{"formula": "Mg2ZnAl6", "sg": "C2/m", "xc": "HSE06", "cell volume per atom [Å³ per atom]": 18.5}
{"formula": "alpha-tin", "sg": "Fd-3m", "xc": "GFN1-xTB (tight binding)", "cell volume per atom [Å³ per atom]": 34.4, "measured": "volume = 34.19 Å³/atom (diffraction)"}
{"formula": "Al4Sb3As", "sg": "R-3m", "case": "external pressure of 4.5 GPa", "xc": "PET-MAD-S 1.6 (machine-learned potential)", "cell volume per atom [Å³ per atom]": 20.9}
{"formula": "Y2O2ClI", "sg": "P4mm", "xc": "PBEsol", "cell volume per atom [Å³ per atom]": 20.4}
{"formula": "La2PtAl3", "sg": "R-3m", "xc": "MACE-MPA-0 (machine-learned potential)", "cell volume per atom [Å³ per atom]": 21.4}
{"formula": "Sc2PAs", "sg": "R-3m", "xc": "PET-OMAD-S (machine-learned potential)", "cell volume per atom [Å³ per atom]": 19.0}
{"formula": "AgCuIn", "sg": "I4mm", "case": "-1.5% (100) biaxial strain", "xc": "WC", "cell volume per atom [Å³ per atom]": 16.7}
{"formula": "Ba5In", "sg": "P4/mmm", "case": "-2.4% (100) biaxial strain", "xc": "MACE-MPA-0 (machine-learned potential)", "cell volume per atom [Å³ per atom]": 53.3}
{"formula": "HgSc2SeTe3", "sg": "P1", "xc": "HSE06", "cell volume per atom [Å³ per atom]": 35.6}
{"formula": "BeZn2SeTe2", "sg": "Imm2", "xc": "PBEsol", "cell volume per atom [Å³ per atom]": 23.9}
{"formula": "TaWPd2", "sg": "P4mm", "xc": "r²SCAN+SOC", "cell volume per atom [Å³ per atom]": 15.9}
{"formula": "Sr2TeBr2", "sg": "P-3m1", "xc": "rVV10", "cell volume per atom [Å³ per atom]": 35.6}
{"formula": "Ga2AlBSb4", "sg": "P3m1", "xc": "r²SCAN+SOC", "cell volume per atom [Å³ per atom]": 26.3}
{"formula": "Sr4NiAu", "sg": "P4/mmm", "xc": "r²SCAN+rVV10", "cell volume per atom [Å³ per atom]": 34.3}
{"formula": "BeMgGe2As4", "sg": "I-42m", "xc": "r2SCAN", "cell volume per atom [Å³ per atom]": 22.1}
{"formula": "BaLuO6Br", "sg": "P312", "xc": "PBEsol+D3", "cell volume per atom [Å³ per atom]": 15.5}